Computed values

## RuWN2 (No. 156), Vac_N[0] (next to 1 Ru and 3 W), 36-atom cell
PBE results
electronic DOS in a window of about ±0.4 eV centered on the Fermi energy: 0.631 states/eV per atom

## CaEu (No. 187), (11-20) slab, 9.7 Å film
PBE results
remark: doubtful
electronic DOS in a window of about ±0.2 eV centered on the Fermi energy: 1.514 states/eV per atom
spin polarization around the Fermi energy: 38.97 %

## TiNbSi4 (No. 38), Vac_Ti[0], 30-atom cell, from the pure elements
PBE results
remark: doubtful: it includes the strain energy of another functional's geometry
E_form: 1.9 eV

## In2TeSe (No. 160), 2D sheet, 3 layers
PBE+D3(BJ) results
calculated smallest direct gap: 0.658 eV

## Si2CGe (No. 160), (11-20) slab, 6.7 Å film
PBEsol results
remark: doubtful
electronic DOS in a window of about ±0.2 eV centered on the Fermi energy: 0.331 states/eV per atom

## epsilon-Au3In, (100) slab, 4.7 Å film
PBEsol results
surface energy: 0.8 J/m^2

## Fe2CoNi (No. 51)
PET-OMat-S (machine-learned potential) results
remark: doubtful: it relaxed to a cell whose proportions differ from the given one's by over 8%
formation energy from the elements: 0.0 eV/atom

## WSiC2 (P63mc)
PBE results
electronic DOS in a window of about ±0.4 eV centered on the Fermi energy: 0.440 states/eV per atom

## Pt3PdGeSi3 (Pm), neutral Si vacancy (next to 2 Pd, 4 Pt and 2 Si), 32-atom cell, from the pure elements
PBEsol results
E_form: 1.3 eV

## Sn2CGe (No. 160), (11-20) slab, 3.9 Å film
LDA results
conduction band minimum below the vacuum level: 4.2 eV

## HfZrO4 (No. 14), (001) slab, 5.4 Å film
revTPSS results
remark: doubtful: it includes the strain energy of another functional's geometry
surface energy: 1.3 J/m^2

## zinc-blende CuCl (No. 216), Se_Cl, 1 in 16
MACE-MPA-0 (machine-learned potential) results
substitution energy: 0.5 eV

## C54 TiSi2
PBEsol results
unit-cell parameter a: 4.762 angstrom
unit-cell parameter b: 8.182 angstrom
unit cell dimension c: 8.498 angstrom
density: 4.174 g/cc
avg. NN distance r_NN: 2.523 angstrom
min. internuclear distance: 2.517 angstrom
expt.: a = 4.8, b = 8.27, c = 8.55 Å (quoted from Rosenkranz and Frommeyer, on the paper's own axes), density 4150 kg/m³ (orthorhombic)

## VPtNi (No. 44)
PBEsol results
electronic DOS in a window of about ±0.2 eV centered on the Fermi energy: 0.790 states/eV per atom
⟨v_F⟩: 3.626 10⁵ m/s

## t-ZrO2, (100) slab, 9.0 Å film
PBE results
remark: doubtful: it includes the strain energy of another functional's geometry
surface energy: 1.3 J/m^2
expt.: ZrO2 (tetragonal, P42/nmc): mean surface energy 0.9 J/m² (nanostructure, surface enthalpy, nanocrystalline samples, area from XRD crystallite size, oxide melt solution calorimetry)

## NbWS2Se2 (No. 187), Se_W[0], 24-atom cell, from the pure elements
optB88-vdW results
remark: doubtful: it includes the strain energy of another functional's geometry
E_form: 5.9 eV